CuFeS2 (I-42d): calculated and measured properties

Volume
- lab: 18.22 Å³/atom (diffraction)
- lab: 18.22 Å³/atom (diffraction)
- calculated, rVV10: 18.2 Å³/atom
- calculated, r2SCAN+D4: 17.76 Å³/atom
- calculated, HSE06: 18.65 Å³/atom
- calculated, PBE+U: 19.12 Å³/atom
- calculated, PBE: 17.96 Å³/atom
- calculated, BLYP: 19.14 Å³/atom
- calculated, PBE0: 18.62 Å³/atom
- calculated, r2SCAN+rVV10: 17.77 Å³/atom
- calculated, optB86b-vdW: 17.56 Å³/atom
- calculated, r2SCAN: 18 Å³/atom
- calculated, RPBE: 18.76 Å³/atom
- calculated, HSEsol: 17.95 Å³/atom
- calculated, PBEsol: 16.86 Å³/atom
- calculated, revPBE: 18.53 Å³/atom

Debye temperature
- lab: 294 K (chalcopyrite)
- lab: 319 K (tetragonal chalcopyrite, ceramic, 300 K, from elastic constants, derived from ultrasonic sound velocities)
- calculated, r2SCAN+rVV10: 315 K
- calculated, PBE0: 318 K
- calculated, HSE06: 317 K
- calculated, PBEsol: 280 K
- calculated, r2SCAN: 321 K
- calculated, PBE: 298 K
- calculated, HSEsol: 319 K
- calculated, optB86b-vdW: 284 K
- calculated, revTPSS: 276 K
- calculated, BLYP: 315 K
- calculated, r2SCAN+D4: 317 K
- calculated, RPBE: 302 K
- calculated, BEEF-vdW: 304 K
- calculated, LDA: 275 K

Lattice constant a
- lab: 5.28 Å (tetragonal)
- calculated, vdW-DF2: 5.426 Å
- calculated, AM05: 5.165 Å
- calculated, LAK: 5.368 Å
- calculated, PBEsol: 5.15 Å
- calculated, LDA: 5.035 Å
- calculated, r2SCANh: 5.286 Å
- calculated, optB88-vdW: 5.267 Å
- calculated, r2SCAN+D4: 5.24 Å
- calculated, revPBE: 5.318 Å
- calculated, r2SCAN: 5.262 Å
- calculated, HSEsol: 5.261 Å
- calculated, HSE06: 5.328 Å
- calculated, PBE: 5.261 Å
- calculated, PBE0: 5.325 Å

Longitudinal speed of sound
- lab: 4.72 km/s (tetragonal chalcopyrite, ceramic, 300 K, ultrasonic 5 MHz transducer)
- calculated, LDA: 4.62 km/s
- calculated, optB88-vdW: 5 km/s
- calculated, PBE: 5 km/s
- calculated, vdW-DF-cx: 4.92 km/s
- calculated, PBE+U: 4.83 km/s
- calculated, r2SCAN: 5.31 km/s
- calculated, vdW-DF2: 4.94 km/s
- calculated, BEEF-vdW: 4.99 km/s
- calculated, revTPSS: 4.93 km/s
- calculated, RPBE: 4.92 km/s
- calculated, PBEsol: 4.92 km/s
- calculated, MS2: 5.18 km/s
- calculated, vdW-DF3-opt2: 4.95 km/s
- calculated, LAK: 5.31 km/s

Néel temperature
- lab: 815 K
- calculated, r2SCAN: 718 K
- calculated, r2SCAN linear response, Monte Carlo: 717 K